- Pb5SSe2Te2 (R3m), (11-20) surface, 6.6 Å film: PBE0 theoretical smallest direct gap 1.692 eV
- BaAg2SnSe4 (I222), (010) surface, 11.6 Å film: DFT (PBE) theoretical smallest direct gap 1.080 eV
- β-HgS (F-43m): HSE06 hybrid DFT theoretical smallest direct gap 0.433 eV; vs experiment: HgS (F-43m): optical gap = 0.54 eV (film, absorption edge from transmission and reflection)
- cubic Br6 Ca1 Cs2 Zn1 (Fm-3m, no. 225): DFT-LDA theoretical smallest direct gap 2.282 eV